First-principles data

At the r2SCAN+U level, scandium chromite (Pnma, no. 62) shows a largest atomic moment of 2.36 μB, a magnetisation of 0.00 T and a lead of parallel spins over the best other order of -14 meV per magnetic atom. When it is measured, the ordered moment is 2.7 μB (for Cr, at 1.5 K, by neutron diffraction, on a powder).